Simulation summary

crystal, symmetry, theory, formation energy [eV/atom], lab value
U3Si, "I4/mcm, tetragonal", "BEEF-vdW, with its ensemble's spread", -0.27, "formation enthalpy = -100 kJ/mol, or -0.27 eV/atom (fluorine bomb calorimetry)"
AgIO3, "Pca21, orthorhombic", MS2, -0.30, formation enthalpy = -171.1 kJ/mol (298 K)
VAgCs2S4, "Fddd, orthorhombic", HSEsol, -1.10, -
W5B21, "P63/m, hexagonal", HSE06+D3, -0.24, -
K2Si2O5, "Cc, monoclinic", "PET-MAD (a learned potential that was trained on r²SCAN), at its own relaxed structure and not DFT's", -2.75, "formation enthalpy = -2508.7 kJ/mol (monoclinic, 298 K)"
Mn2Al3Si3O11(OH)3, P21/m, LAK, -2.62, -
C14 Al2Zr, -, vdW-DF2, -0.52, "formation enthalpy = -168.9 kJ/mol, or -0.5835 eV/atom (C14 Laves, MgZn2 type (hP12), 298 K, solution calorimetry in liquid Al)"
AgY, "Pm-3m, cubic", "BEEF-vdW, with its ensemble's spread", -0.32, formation enthalpy = -0.278 eV/atom
LaNi, Cmcm, r²SCAN+D4, -0.25, "formation enthalpy = -49.6 kJ/mol, or -0.257 eV/atom (CrB type)"
Ruddlesden-Popper Zr2Ba3S7, "P42/mnm, tetragonal", DFT (LDA), -1.99, -
rock salt SnTe, -, "r²SCAN+rVV10, corrected for spin-orbit coupling", -0.27, "formation enthalpy = -61.1 kJ/mol, or -0.317 eV/atom (cubic)"
orthorhombic BaI2, -, r²SCAN-L, -2.00, "formation enthalpy = -144 kcal/mol (PbCl2 type, 298 K)"
CoSc2, "I4/mcm, tetragonal", r²SCAN+D3, -0.14, "formation enthalpy = -80.2 kJ/mol (give or take 0.02, by direct synthesis calorimetry)"
Heusler Pd2HfAl, Fm-3m, "PET-OMATPES (a learned potential that was trained on r²SCAN), at its own relaxed structure and not DFT's", -0.85, -
Rb4GeP4S12, "C2/c, monoclinic", DFT (r2SCAN), -0.81, -
wurtzite-stannite CdCu2SiS4, -, HSEsol, -0.68, -
rhombohedral FeBiO3, -, DFT-PBEsol, -1.27, -
Pb5Ge3O11, "P3, trigonal", r²SCAN0, -1.55, -
perovskite ScTbO3, -, rev-vdW-DF2, -3.75, -
tetragonal Be12Ti, -, r²SCAN+D3, -0.16, -
Ta2K3AsS11, "Cc, monoclinic", rev-vdW-DF2, -0.90, -
CdI2-type TiCl2, "P-3m1, trigonal", RPBE, -1.39, formation enthalpy = -515.5 kJ/mol (assessment of solution and chlorination calorimetry)
ZnY2BaO5, "Pnma, orthorhombic", RPBE, -2.69, -
Ni2TiAl, Fm-3m, BLYP, -0.63, -
beta-Na2S2, P63/mmc, HSEsol, -0.93, "formation enthalpy = -398 kJ/mol (powder, 298.15 K, experimental value quoted from the National Bureau of Standards tables)"
NaH, "Fm-3m, cubic", revPBE+D3, -0.28, "formation enthalpy = -13.7 kcal/mol (rock-salt, 298 K)"
CsTa3O12Se2, "P-3m1, trigonal", revPBE+D3, -2.05, -
β-YF3, -, HSE06+D3, -4.38, formation enthalpy = -1718.4 kJ/mol (298 K)
CrF2, P21/c, LAK, -2.93, "formation enthalpy = -181 kcal/mol (single crystal, 298 K)"
NaAsSe2, Pbca, rev-vdW-DF2, -0.54, -
Pd3P2S8, "P-3m1, trigonal", r²SCANh, -0.44, -
MgCr2O4, Fd-3m, DFT-PBE, -2.22, formation enthalpy = -1786.1 kJ/mol (298 K)